cubic Nb3Te (Pm-3n) was studied in LDA, where its energy of formation equals -0.23 eV per atom.
Within r2SCAN, monoclinic PdCuTe4 (P2/m) is found to have an energy of formation of -0.17 eV per atom.
VMoB3 (Amm2) (1 + 1 superlattice) was studied in r2SCAN+SOC (remark: doubtful: it includes the strain energy of another functional's geometry), where its energy of formation equals -0.63 eV per atom.
tetragonal Co2AgAl (P4/mmm) was studied in LDA, where its energy of formation equals 0.02 eV per atom.
cubic CaCuSb (F-43m) was studied in WC (remark: doubtful: it includes the strain energy of another functional's geometry), where its energy of formation equals -0.64 eV per atom.
Within PBEsol, monoclinic KAuCl4 (C2/c) is found to have an energy of formation of -0.97 eV per atom. Experiment gives KAuCl4 (P21/c) a formation enthalpy of -609 kJ/mol (isoperibol solution calorimetry).
orthorhombic KRbBr2F2 (Cmme) ((2+2) SL) was studied in TM (remark: doubtful: it includes the strain energy of another functional's geometry), where its energy of formation equals -1.94 eV per atom.
Within PBEsol, monoclinic Sc6HfZr (Pm) ((1+1) SL) is found to have an energy of formation of 0.00 eV per atom.
Within LDA, monoclinic Ti2Ni2SiGe (P21/m) ((2+2) SL) (remark: doubtful: it includes the strain energy of another functional's geometry) is found to have an energy of formation of -0.83 eV per atom.
Within r2SCAN-L, Sc2Cu4Al3Ga3 (P6/mmm) (1 + 1 superlattice) (remark: doubtful: it includes the strain energy of another functional's geometry) is found to have an energy of formation of -0.31 eV per atom.
Within LDA+SOC, a sheet of SnAt2 (remark: doubtful: it includes the strain energy of another functional's geometry) is found to have an energy of formation of -0.18 eV per atom.
trigonal Hf3Zr3CN (P3) ((1+1) SL) was studied in LDA (remark: doubtful: it includes the strain energy of another functional's geometry), where its energy of formation equals -0.77 eV per atom.
Within TPSS, hexagonal KBaSb (P63/mmc) is found to have an energy of formation of -0.87 eV per atom.
tetragonal CeCuOS (P4/nmm) was studied in MACE-MPA-0 (machine-learned potential), where its energy of formation equals -2.03 eV per atom.
Within HSE06, orthorhombic YCo2Si (Cmcm) (remark: doubtful: it includes the strain energy of another functional's geometry) is found to have an energy of formation of -0.32 eV per atom.
Within r2SCAN, orthorhombic InCrFBrCl (Pmmm) ((1+1) SL) is found to have an energy of formation of -1.53 eV per atom.
Within PBEsol, VPd2 (Immm) is found to have an energy of formation of -0.31 eV per atom.
tetragonal HfTiRhAu3 (P4mm) ((2+2) SL) was studied in r2SCAN, where its energy of formation equals -0.64 eV per atom.
orthorhombic WB4 (Immm) was studied in PBEsol, where its energy of formation equals -0.16 eV per atom.
orthorhombic FeN2 (Pnnm) was studied in r2SCAN, where its energy of formation equals 0.20 eV per atom.
full-Heusler Fe2TiSi was studied in r2SCAN, where its energy of formation equals -0.54 eV per atom.
hexagonal Cu3In (P63/mmc) was studied in PBEsol, where its energy of formation equals -0.01 eV per atom.
Within r2SCAN, hexagonal Sr2AgPdAu8 (P-6m2) ((1+1) SL) is found to have an energy of formation of -0.49 eV per atom.
Within r2SCAN, monoclinic KGdSeS (P2/m) (remark: doubtful: it includes the strain energy of another functional's geometry) is found to have an energy of formation of -2.07 eV per atom.